Computed values

[PET-OMat-S (machine-learned potential)] Ag2BC2 (I4/mmm): lowest optical phonon frequency at Γ (imaginary shown as negative) = 44.07 cm^-1
[DFT-LDA] YFe2S3 (P-3m1) (remark: not the ground state; doubtful: it includes the strain energy of another functional's geometry): formation enthalpy = -0.83 eV atom⁻¹
[DFT (PBEsol)] rock-salt HfC (Fm-3m), +1% (111) biaxial strain: DOS within ~0.2 eV of EF = 0.145 states/eV per atom, E(ε) − E(0) = 4.031 meV per atom, average of the two in-plane principal stresses (tension taken as positive) = 5.256 GPa
[DFT (r2SCAN)] Fr6Se2IBr (P-6m2), (0001)-plane biaxial strain: +2%, cell clamped out of plane: E(ε) − E(0) = 2.277 meV per atom, average of the two in-plane principal stresses (tension taken as positive) = 0.285 GPa
[DD-r2SCANH] ilmenite-type ZnSnO3 (R-3): calculated band gap = 4.37 eV; vs experiment: optical gap 3.7 eV (at an unstated temperature, by optical absorption)
[hybrid DFT (HSE06)] RbNa2OCl (P4/mbm): formation enthalpy = -1.42 eV atom⁻¹
[RPA@r2SCAN] HfSeH2 (Pmn21): formation enthalpy = -0.79 eV atom⁻¹
[HSE03] MnNi7 (Fm-3m): lowest optical phonon frequency at Γ (imaginary shown as negative) = 133.1 cm^-1
[OFR2] Ti3NbC3N (Amm2): DOS within ~0.2 eV of EF = 0.333 states/eV per atom
[DFT (r2SCAN)] HfCuSi2 (P4/nmm), +1.2% biaxial strain in the (001) plane (remark: without LO-TO splitting): highest optical phonon frequency at Γ = 353 cm^-1
[HISS] HfTiCN (I41md): average volume per atom = 10.8 A^3/atom
[SevenNet-0 (machine-learned potential)] NbTaC (P21/m): formation enthalpy = -0.59 eV atom⁻¹
[DFT (PBEsol)] ordered GaP0.6As0.4 (Imm2): bulk modulus = 78 GPa
[DFT (r2SCAN)] Cs3RbAu2HCl (Pm): formation enthalpy = -0.75 eV atom⁻¹
[hybrid DFT (HSE06)] Au5Cu (P4/mmm) (remark: without LO-TO splitting): highest optical phonon frequency at Γ = 183 cm^-1
[hybrid DFT (HSE06)] two-layer pseudowollastonite (CaSiO3) (C2/c), +2.4% uniaxial strain along [001]: calculated smallest direct gap = 6.532 eV
[DFT (r2SCAN)] La4SnPb3O4 (I4mm): average volume per atom = 24.1 A^3/atom
[SevenNet-0 (machine-learned potential)] GeO2 (Pna21), ε = +1% along [100], all other strain components zero: E(ε) − E(0) = 0.252 meV per atom, uniaxial stress σ (positive in tension) = 0.501 GPa
[DFT (r2SCAN)] CdZn3S2Se2 (Cmm2): mass per unit volume = 4.895 g/cm^3, average nearest-neighbor distance = 2.405 angstrom, lattice constant a = 7.962 angstrom, cell length b = 8.011 angstrom, c lattice constant = 5.644 angstrom, ⟨d⟩ from the Cd site to its 4 NNs = 2.564 angstrom
[hybrid DFT (HSE06)] Al2STe2 (Imm2): average volume per atom = 29.7 A^3/atom
[PET-MAD-S 1.6 (machine-learned potential)] TaIrCu2 (I4/mmm) (remark: without LO-TO splitting): highest optical phonon frequency at Γ = 224 cm^-1
[DFT (PBEsol)] Ge6S2SeTe3 (C2/m): average volume per atom = 22.7 A^3/atom
[MS-B86bl] PdInSn (F-43m): DOS within ~0.2 eV of EF = 0.335 states/eV per atom, Fermi-surface average of vF = 10.62 10⁵ m/s
[DFT (PBEsol)] Cd5Se2Te3 (I-4m2): calculated smallest direct gap = 0.445 eV